According to r²SCAN+rVV10, orthorhombic CaPtSb (Pnma) has a ρ of 8.97 g/cm^3, an energy relative to competing phases of -80 meV per atom, an atomisation energy per atom of 4.79 eV per atom and a DOS(EF) of 0.42 per eV per atom.
According to r2SCAN, rhombohedral Mo3Se4 (R-3) has an atomic volume of 22 Å³/atom. In experiments on it, the volume is 21.06 Å³/atom (diffraction).
At the r2SCAN level, ThPd5Au2 (I4/mmm) shows a bulk modulus K of 154 GPa.
At the r2SCAN level, the (211) surface plane of cubic V6CoSi (Pm-3) (ISPIN = 1) shows a surface energy γ of 2.8 J m⁻².
According to r²SCAN+rVV10, monoclinic Sc2SnTe4 (C2/m) has an atomic volume of 32 Å³/atom.
At the QSGW with the vertex level, BaHfSe3 (P-1) shows an Eg (QSGW with vertex corrections) of 1.10 eV and an Eg^dir (QSGW + vertex) of 1.10 eV.
At the r2SCAN level, the (130) surface plane of orthorhombic Zr3ZnN (Cmcm) shows a meta-GGA (r2SCAN) adsorption energy for *F of -2.893 eV.
At the HSE06 level, polar orthorhombic ZrO2 shows a calculated electronic band gap of 5.5 eV. Experimentally, ZrO2 (phase not stated) has a band gap of 5.8 eV.
At the G0W0 from r²SCAN (with r²SCAN's spin-orbit coupling added) level, Ge3As2Te6 (R-3m) shows a calculated smallest direct gap from G0W0 with spin-orbit coupling of 0.37 eV and a lowest direct bandgap relative to the fundamental bandgap (one-shot GW with spin-orbit interaction) of 0.03 eV.
At the r²SCAN+rVV10 level, the (001) surface plane of orthorhombic BaNd2S4 (Pnma) (remark: 4f levels left out) shows an ionization potential (IP) of 6.0 eV.
At the r2SCAN level, Y5Si4 (Pnma) shows an atomic volume of 23 Å³/atom.
According to r²SCAN+rVV10, an Ag(i) center in monoclinic Cs2Sr3Cl8 (C2/m) has a binding energy of an extra silver atom to the host lattice of -2.53 eV.
At the r2SCAN level, the (110) surface plane of cubic NpNi4Pt (F-43m) shows a surface energy γ of 1.9 J m⁻².
At the r²SCAN+rVV10 level, rhombohedral La2SnAs (R-3m) shows a bulk modulus K of 59 GPa.
According to r2SCAN, orthorhombic Ti3SbN (Cmcm) has a bulk modulus K of 152 GPa.
At the HSE06 level, triclinic Ag3Cu3P2S8 (P1) shows a calculated electronic band gap of 2.4 eV. In experiments on Ag1.5Cu1.5PS4 (alloy, Pmn21), the band gap is 2.37 eV (diffuse reflectance).